DFT results

Si<sub>2</sub>CGe (space group Pm), -2.25% biaxial strain in the (001) plane by r2SCAN meta-GGA -> electronic DOS in a window of about ±0.4 eV centered on the Fermi energy 0.120 states/eV per atom
β-silicon nitride, started as P63/m by MACE-MPA-0 (machine-learned potential) -> bulk elastic modulus 239 GPa [lab value: bulk modulus = 270 GPa (equation of state)]
ScGaAlN<sub>3</sub> (space group Cmmm) by DFT (PBE) -> E<sub>f</sub> -0.93 eV/atom
Sc<sub>3</sub>InN<sub>4</sub> (space group Pm-3m), at 15 GPa by DFT-LDA -> unit-cell edge length a 4.390 Å, calculated density 6.000 g/cm³, avg. NN distance r<sub>NN</sub> 2.195 Å, minimum distance from N to its nearest neighbors 2.195 Å, longest N bond length in the first coordination shell 2.195 Å, relative volume change -5.846 %
GeSiO<sub>4</sub> (space group Cmmm), +1.6% biaxial strain in the (001) plane, other dimensions held by DFT (PBE) -> frequency of the lowest Γ-point optical mode (negative values denote imaginary frequencies) 191.3 1/cm
CoAl2O4 (space group Fd-3m) by r2SCAN meta-GGA -> atomic volume 9.5 Å3/atom
Ga<sub>4</sub>PAs<sub>3</sub> (space group Pmm2) by PBE0@PBE -> calculated E<sub>g</sub>^dir 2.264 eV [lab value: Ga4PAs3 (alloy, F-43m): band gap = 1.72 eV (film, photoluminescence)]
scandium tantalate (space group Cmc2<sub>1</sub>) by SevenNet-0 (machine-learned potential) -> atomic volume 13.1 Å3/atom